DFT results

Measurements on SnSe (orthorhombic (GeS-type, Pnma)) find an electron affinity of 4.03 eV ((100) face, photoemission plus optical absorption). We ran LDA on a 2D slab of α-tin(II) selenide (Pnma) (4 monolayers) and found that its electron affinity is 4.01 eV.
When the rock-salt yttrium bismuthide(001) surface (slab thickness = 6.3 Å) is calculated with PBE (remark: doubtful), the density of states within about 0.2 eV of the Fermi level is 0.115 states/eV per atom.
We ran LDA on the PbCdTe2(11-20) surface (R-3m) (slab thickness = 8.7 Å) and found that its electron affinity is 4.48 eV.
When InAs (F-43m) is measured, the ionisation energy is 5.31 eV (photothreshold). When a (001) slab of InAs (indium(III) arsenide) (Pa-3) (slab thickness = 11.3 Å) is calculated with PBE, the ionization energy is 4.75 eV.